{"compound": "Pb7S2Se3Te2", "space_group": "P-1", "system": "Cl substituting for Se (site 1 of 2), 1 in 6", "method": "r²SCAN", "substitution energy [eV]": -0.17}
{"compound": "AgZn2GaO4", "space_group": "I-42m", "method": "HSE", "theoretical band gap [eV]": 1.63}
{"compound": "Mn2Fe2Pd3", "space_group": "Imm2", "method": "GGA-PBEsol", "remark": "doubtful", "net moment [μB per atom]": 0.13}
{"compound": "MnNbO4", "space_group": "I-4m2", "method": "GGA-PBEsol", "transverse speed of sound in a polycrystal [km/s]": 3.225, "elastic Debye temperature [K]": 473.1}
{"compound": "Hf2ZrS4Se2", "space_group": "C2", "system": "nanosheet, 3-layer", "method": "r²SCAN", "theoretical smallest direct gap [eV]": 1.659}
{"compound": "Mg2Sc6O", "space_group": "Fm-3m", "system": "nickel replacing magnesium (Ni_Mg), sublattice concentration 1/8", "method": "AM05+U", "density of states within about 0.4 eV of the Fermi level [states/eV per atom]": 1.198}
{"compound": "YCu4Al2", "space_group": "I4/mmm", "system": "(101) surface, 4.0 Å film", "method": "LDA", "density of states within about 0.2 eV of the Fermi level [states/eV per atom]": 0.626}
{"compound": "FeCo3Ni4", "space_group": "R3m", "method": "GGA-PBEsol", "density of states within about 0.2 eV of the Fermi level [states/eV per atom]": 1.181, "spin polarisation near the Fermi level [%]": -67.81, "shear modulus (Hill average) [GPa]": 96.17, "Young's modulus (Hill average) [GPa]": 252.6, "elastic constant C11 [GPa]": 394.6, "elastic constant C12 [GPa]": 168.2}
{"compound": "1T-titanium diselenide", "method": "r2SCAN+rVV10", "lattice constant a [Å]": 3.542, "lattice constant c [Å]": 6.084, "observed": "a = 3.539, c = 6.008 Å (1T high-temperature phase, single crystal, 300 K, synchrotron single-crystal XRD)"}
{"compound": "Pt5Ni4", "space_group": "C2/m", "method": "MEAM (force field)", "volume [Å³ per atom]": 13.3}
{"compound": "AsP", "space_group": "P21/m", "system": "nanosheet, 4-layer", "method": "optB86b-vdW", "theoretical band gap [eV]": 0.29, "observed": "bulk P0.5As0.5 (alloy, Cmce): band gap 0.26 eV (absorption edge from polarised infrared reflection)"}
{"compound": "Nb2Te3", "space_group": "P21/m", "system": "neutral tellurium vacancy defect (v_Te) (5-fold site), 30-atom supercell, Te-rich conditions", "method": "HSE", "remark": "doubtful: it includes the strain energy of another functional's geometry", "defect formation energy [eV]": 2.86}